Simulation summary

When NbAs2 (C2/m) is measured, the volume is 18.01 Å³/atom (295 K, diffraction). We ran DFT-PBE on NbAs2 in C2/m and found that its average volume per atom is 18 Å3/atom.
In the lab, Bi (R-3m) shows a volume of 35.07 Å³/atom (78 K, diffraction). When rhombohedral Bi in No. 166 is calculated with DFT-r2SCAN, the average volume per atom is 37 Å3/atom.
When ruthenium cobalt silicide (RuCo3Si8) in No. 12 (at 5 GPa) is calculated with DFT-PBE, the mean density of states in a window of roughly ±0.4 eV centred on EF is 0.410 states/eV per atom.
We ran rev-vdW-DF2 on Fe2ZrSi2 in I4/mmm (-2.4% biaxial strain in the (001) plane) and found that its mean density of states in a window of roughly ±0.2 eV centred on EF is 0.932 states/eV per atom and its average in-plane stress (tensile positive) is -6.517 GPa.
When beryllium mercury zinc telluride (BeHgZn2Te4) in No. 5 (+2.4% biaxial strain in the (001) plane, other dimensions held) is calculated with PBE+D3(BJ), the conduction-band effective mass is 0.08 m0.
We ran GFN1-xTB (tight binding) on In2PAs in No. 115 (+4.5% shear strain between [001] and [100]) and found that its elastic strain energy is 4.088 meV/atom and its shearing stress is 1.091 GPa.
When WMo3S4Se4 in P3m1 (+1% biaxial strain in the (0001) plane) is calculated with r2SCAN+D3(BJ), the unit-cell parameter a is 3.267 angstrom, the c lattice constant is 25.25 angstrom, the crystal density is 6.517 g/cc, the mean nearest-neighbour (NN) spacing is 2.463 angstrom, the shortest bond length from Mo to its first coordination sphere is 2.415 angstrom and the distance from Mo to its farthest first-shell neighbor is 2.527 angstrom.
When NbRu2Al in P4/mmm (+2.25% shear strain between [110] and [001]) is calculated with DFT (LDA), the mean density of states in a window of roughly ±0.2 eV centred on EF is 0.311 states/eV per atom, the average band velocity magnitude at EF is 4.479 10⁵ m/s, the elastic strain energy is 2.433 meV/atom and the shearing stress is 2.454 GPa.
When lithium nickel fluoride (Li4NiF7) in No. 216 is calculated with SevenNet-0 (machine-learned potential), the lowest optical phonon frequency at Γ (imaginary shown as negative) is 69.94 cm^-1.
We ran PET-OMat-S+D3(BJ) (machine-learned potential) on Sc4CdAs4S in R3m and found that its lowest optical phonon frequency at Γ (imaginary shown as negative) is 12.89 cm^-1.
We ran MACE-MPA-0 (machine-learned potential) on LaB12Sn in P4/mmm (remark: without LO-TO splitting) and found that its top zone-centre optical mode is 1211 cm^-1.
When intermetallic LaPd2 in No. 191 (-2% biaxial strain in the (0001) plane) is calculated with DFT-PBEsol, the mean density of states in a window of roughly ±0.2 eV centred on EF is 0.679 states/eV per atom, the average band velocity magnitude at EF is 3.910 10⁵ m/s and the average in-plane stress (tensile positive) is -4.136 GPa.
We ran DFT-PBEsol on LaNi2P2 in I4/mmm and found that its lowest optical phonon frequency at Γ (imaginary shown as negative) is 97.90 cm^-1.
In experiments on TiO2 (Pbca), the formation enthalpy is -941.8 kJ/mol (brookite, 298 K). We ran SevenNet-l3i5 (machine-learned potential) on brookite TiO2 in No. 61 and found that its ΔEf is -3.0 eV/atom.
When K2VS2O7 in P21212 is calculated with PBE+U, the ΔEf is -1.9 eV/atom.
We ran DFT-PBEsol on hafnium tin oxide (HfSnO4) in No. 88 and found that its energy relative to the P-4m2 phase is -20.75 meV/atom.
In the lab, unstrained WMoSe4 (alloy, P63/mmc) shows a smallest direct gap of 1.6 eV (80 K, reflectance). When WMoSe4 in P-6m2 (+4.5% biaxial strain in the (0001) plane) is calculated with rev-vdW-DF2, the computed direct gap Eg,dir is 0.949 eV.
When tantalum molybdenum silicide (Ta3MoSi4) in No. 6 is calculated with PET-OMat-S (machine-learned potential), the arithmetic mean of the Voigt and Reuss shear moduli is 99.06 GPa and the Young's modulus (Voigt–Reuss–Hill average) is 255.9 GPa.
When GeSiO4 in C2221 is calculated with PET-OMAD-S (machine-learned potential), the average volume per atom is 15 Å3/atom.
In experiments on TaRu (Pm-3m), the volume is 16.19 Å³/atom (diffraction). When B2 TaRu in Pm-3m is calculated with DFT-PBEsol, the average volume per atom is 15 Å3/atom.
We ran DFT-PBE on intermetallic Ta6Cr7 in No. 166 and found that its crystal density is 12.53 g/cc, its mean nearest-neighbour (NN) spacing is 2.591 angstrom, its unit-cell parameter a is 4.907 angstrom, its c lattice constant is 27.65 angstrom and its Ta-site bond distance averaged over the first neighbor shell is 2.935 angstrom.
We ran PET-MAD-S 1.6 (machine-learned potential) on intermetallic Li2AgAl in No. 225 and found that its lowest optical phonon frequency at Γ (imaginary shown as negative) is 127.2 cm^-1.
When cobalt hafnium zirconium silicide (Co4HfZrSi4) in No. 65 (+5.4% shear strain between [010] and [100]) is calculated with DFT-PBE, the mean density of states in a window of roughly ±0.2 eV centred on EF is 0.509 states/eV per atom, the elastic strain energy is 14.14 meV/atom and the shearing stress is 6.201 GPa.
We ran optB88-vdW on Ge5S7Se3 in No. 156 (remark: doubtful: it includes the strain energy of another functional's geometry) and found that its ΔEf is -0.3 eV/atom.
When potassium lithium tantalum oxide (KLiTa2O6) in No. 146 is calculated with DFT-r2SCAN (remark: doubtful: it includes the strain energy of another functional's geometry), the ΔEf is -2.9 eV/atom.
When SnSi2O6 in No. 5 (-2.25% biaxial strain in the (001) plane) is calculated with CHGNet 0.3.0 (machine-learned potential), the average volume per atom is 15 Å3/atom.
In experiments on CrSi2 (P6222), the volume is 12.02 Å³/atom (diffraction). When C40 CrSi2 is calculated with DFT-r2SCAN, the average volume per atom is 12 Å3/atom.
When LiSb3O8 (P21/c) at ambient pressure is measured, the volume is 11.20 Å³/atom (diffraction). When LiSb3O8 in No. 14 (at 3 GPa) is calculated with DFT-PBEsol, the average volume per atom is 11 Å3/atom.
In experiments on CaSe (Fm-3m), the band gap is 3.85 eV. We ran HSE06@PBE on B1 CaSe and found that its computed E_gap is 3.2 eV.
When Al2SeS in R3m is calculated with PBEsol+D3, the average volume per atom is 22 Å3/atom.
We ran HSE06@PBE on ZrNF in No. 216 and found that its computed E_gap is 4.9 eV.
We ran PBE+D3(BJ) on scandium tantalum chloride (ScTaCl8) in No. 3 (-1% biaxial strain in the (001) plane) and found that its lowest optical phonon frequency at Γ (imaginary shown as negative) is 44.00 cm^-1 and its average electronic part of the relative permittivity is 3.587.